When ZrS3 (P21/m) is measured, a = 5.111, b = 3.618, c = 8.973 Å (powder XRD at room temperature, on the paper's own axes). When unstrained ZrS3 (P21/m) is measured, the density is 3.82 g/cm³. When zirconium trisulfide (P2_1/m) (uniaxial strain ∥ [100]: +1%) is calculated with HSE06+D3, the unit-cell parameter a is 5.175 Å, the lattice constant b is 3.616 Å, the lattice parameter c is 9.146 Å, the ρ is 3.662 g/cc, the average nearest-neighbor distance is 2.320 Å and the minimum first-shell distance around Zr is 2.593 Å. As measured, unstrained CuGaTe2 (I-42d) has a = 5.99 Å (298 K). As measured, unstrained CuGaTe2 (chalcopyrite, I-42d) has a density of 5.87 g/cm³. When chalcopyrite copper gallium telluride (I-42d) (uniaxial strain ∥ [110]: +1.5%) is calculated with HSE06 hybrid DFT, the unit-cell parameter a is 6.109 Å, the lattice parameter c is 11.94 Å, the ρ is 5.793 g/cc, the average nearest-neighbor distance is 2.609 Å, the minimum first-shell distance around Te is 2.598 Å and the longest Te–neighbour distance in the first coordination sphere is 2.651 Å. We ran r2SCAN meta-GGA on GaAl2BN4 (I-42m) and found that its unit-cell parameter a is 4.245 Å, its lattice parameter c is 8.304 Å, its ρ is 4.228 g/cc, its average nearest-neighbor distance is 1.726 Å, its minimum first-shell distance around B is 1.618 Å and its longest B–neighbour distance in the first coordination sphere is 1.618 Å. We ran r2SCAN+rVV10 on AlBN2 (Pm) and found that its unit-cell parameter a is 3.127 Å, its lattice constant b is 2.780 Å, its lattice parameter c is 4.435 Å, its ρ is 2.898 g/cc, its average nearest-neighbor distance is 1.528 Å and its lattice parameter β (conventional cell) is 102.0 °.